monoclinic La6Sn2GeTe3 (C2/m, no. 12); r2SCAN+rVV10; DOS at the Fermi level (SOC included): 0.15 per eV per atom
orthorhombic intermetallic Pt2RhGa (Fmmm, no. 69); r2SCAN meta-GGA; Ga 4p electron count per atom (filled states): 2.1; Ga 4p-band center vs. EF (occupied states): -4.48 eV
ThPa3O8 (R-3m); r2SCAN meta-GGA; Th 6d electron count per atom (filled states): 1.3; Th 6d-band center vs. EF (occupied states): -6.92 eV; Th 5f electron count per atom (filled states): 0.7; Th 5f-band center vs. EF (occupied states): -5.59 eV; Pa 6d electron count per atom (filled states): 1.4; Pa 6d-band center vs. EF (occupied states): -7.07 eV
rhombohedral Tl3La3ZrS8 (thallium lanthanum zirconium sulfide) (R-3m, no. 166); r2SCAN+rVV10; nearest-neighbour bond length d(Zr–S): 2.61 Å; nearest-neighbour bond length d(La–S): 2.85 Å; nearest-neighbour bond length d(Tl–S): 3.21 Å
Na2Co2TeO6 (C2/m); r2SCAN+U; largest spin magnetic moment in an atom-centered sphere: 2.61 μB; vs experimental value: ordered moment 1.83 μB (for Co, 1.6 K, neutron powder diffraction)
monoclinic RbNbCl6 (rubidium niobium chloride) (C2/c, no. 15); r2SCAN+rVV10; pressure derivative of the band gap: -39.4 meV/GPa; calculated change in band gap per unit volumetric strain: 0.65 eV; calculated direct-gap volume deformation potential aV: 0.48 eV; modulus of hydrostatic compression: 16.4 GPa
tetragonal SrLa2Fe2O7 (strontium lanthanum iron oxide) (I4mm, no. 107); r2SCAN+U; V/N: 13.0 Å³ per atom
monoclinic CeCdBr6 (cerium cadmium bromide) (C2/m, no. 12); r2SCAN+rVV10; electron effective mass mn* (density of states): 43 m₀; effective density of states in the conduction band at 300 K: 7e+21 cm^-3; CB1–CB2 separation: 0.09 eV; hole mass: 2.5 m₀; in-plane hole effective mass m*h,∥: 2.3 m₀; hole density-of-states effective mass: 4.1 m₀